First-principles data

Q: What does rigid-ion Morse (force field) give for Ruddlesden-Popper ZrBa$_{2}$O$_{4}$ (ε_[100] = +2%, uniaxial)?
A: The V/N is 17 Å3/atom.
When unstrained ZrBa2O4 (I4/mmm) is measured, the volume is 17.16 Å³/atom (diffraction).

Q: What does r2SCAN meta-GGA give for ZnPb$_{2}$Cd$_{2}$Se$_{5}$ (space group #160)?
A: The V/N is 31 Å3/atom.

Task: estimate the r2SCAN meta-GGA result for Al$_{2}$MgGeO$_{6}$ (space group #146).
Answer: CBM effective mass 0.42 m0

Task: estimate the HSEsol result for In$_{2}$AlCo$_{6}$Hf$_{3}$ (space group #71) (remark: doubtful).
Answer: V/N 15 Å3/atom

Q: What does PET-OMAD-S (machine-learned potential) give for WTa$_{2}$CN$_{2}$ (space group #6)?
A: The V/N is 11 Å3/atom.

Task: estimate the DFT (PBEsol) result for K2PdF6 (space group P-3m1).
Answer: static relative permittivity 8

Q: What does r2SCAN meta-GGA give for Al$_{3}$PtRu$_{2}$ (space group #65) (P = 4.5 GPa)?
A: The V/N is 13 Å3/atom.

Task: estimate the r2SCAN meta-GGA result for CsLiSnF6 (space group P312) (on the lattice of CsLiTiF6).
Answer: calculated minimum direct band gap 6.603 eV

Q: What does r2SCAN meta-GGA give for BaTeWO$_{6}$ (space group #143)?
A: The V/N is 16 Å3/atom.

Task: estimate the rev-vdW-DF2 result for Ti2ZnGa3 (space group R-3m).
Answer: DOS near E$_{F}$ (about ±0.2 eV) 0.630 states/eV per atom

Task: estimate the r2SCAN meta-GGA result for BaCaHf₂O₆ (space group Imm2, #44).
Answer: CBM effective mass 0.85 m0

Q: What does OFR2 give for MgLi$_{2}$SiSe$_{4}$ (space group #82)?
A: The calculated electronic band gap is 3.0 eV.

Task: estimate the rVV10 result for ZnAsI (space group Cmcm).
Answer: bulk modulus B 27 GPa

Task: estimate the HSE06 hybrid DFT result for Ag$_{2}$Sr$_{2}$PAs (space group #187) (P = 1 GPa).
Answer: calculated electronic band gap 0.6 eV

Q: What does HSE06+D3 give for Al₄TeSeS₂Br₄ (space group P1, triclinic)?
A: The V/N is 30 Å3/atom.

Task: estimate the DFT (PBEsol) result for Ga$_{2}$ZnMgBa (space group #119) (remark: without LO-TO splitting).
Answer: highest phonon wavenumber at q = 0 (without LO–TO splitting) 235 cm^-1